Computed values

At the PET-OMAD-S (machine-learned potential) level, RhTiGe (P63/mmc, hexagonal) shows a lowest q = 0 optical phonon frequency ν_opt (minus sign if imaginary) of 87.54 cm-1. According to r2SCAN, Ru (R-3m, rhombohedral) has an electronic density of states near the Fermi level (within about 0.2 eV) of 0.836 states/eV per atom and an average v_F of 5.615 10⁵ m/s. According to PBEsol, PdPt8 (I4/mmm, tetragonal) (remark: without LO-TO splitting) has a highest optical phonon frequency at Γ of 191 cm-1. At the r2SCAN level, CaSrSb4 (P-1, triclinic) (+1% isotropic strain within the (001) plane) shows a strain component in the direction normal to (001) of -0.881 %. Experiment gives PbLi3 (Fm-3m) at ambient pressure a volume of 18.69 Å³/atom (diffraction). According to BEEF-vdW, PbLi3 (Fm-3m, cubic) (3 GPa) has a mean atomic volume of 17.1 Å³ per atom. According to optB88-vdW, Cu2YLaS4 (P-3m1, trigonal) (-0.75% isotropic strain within the (11-20) plane) has a strain-induced change in total energy of 1.042 meV atom⁻¹ and a mean biaxial stress (tension positive) of -0.792 GPa. At the r2SCAN level, Al2Ga2Sb3As (P3m1) shows an effective mass of electrons of 0.08 m_0. According to r2SCAN, CaSr2BaSe4 (Cmmm, orthorhombic) (-1.5% isotropic strain within the (010) plane) has a low-frequency dielectric constant of 10.8. At the r2SCAN+D3(BJ) level, HfNI (P4/nmm, tetragonal) (lattice parameters set to ThNI values) shows a lowest q = 0 optical phonon frequency ν_opt (minus sign if imaginary) of -68.61 cm-1. At the vdW-DF-cx level, Pt2Te (P63/mmc) (+1.5% uniaxial strain along [1-100]) shows an electronic density of states near the Fermi level (within about 0.2 eV) of 0.496 states/eV per atom. According to revTPSS, CuLaSb (P-6m2, hexagonal) has an electronic density of states near the Fermi level (within about 0.2 eV) of 0.794 states/eV per atom and an average v_F of 3.171 10⁵ m/s. At the WC level, AuPtSc (I4mm, tetragonal) shows an electronic density of states near the Fermi level (within about 0.2 eV) of 0.496 states/eV per atom and an average v_F of 4.814 10⁵ m/s. At the vdW-DF2 level, Al3NiSc3Si2 (P-62m, hexagonal) shows an electronic density of states near the Fermi level (within about 0.2 eV) of 0.520 states/eV per atom. According to HSE06, Ta4Sr2CaBa5O18 (P-6, hexagonal) has a calculated E_gap of 5.48 eV. According to PET-OMat-S (machine-learned potential), WV2 (I4/mmm, tetragonal) has a lowest q = 0 optical phonon frequency ν_opt (minus sign if imaginary) of 193.6 cm-1. According to HSE06, ScCdSe2 (P4/mmm, tetragonal) has an electronic density of states near the Fermi level (within about 0.2 eV) of 0.379 states/eV per atom and an average v_F of 6.897 10⁵ m/s.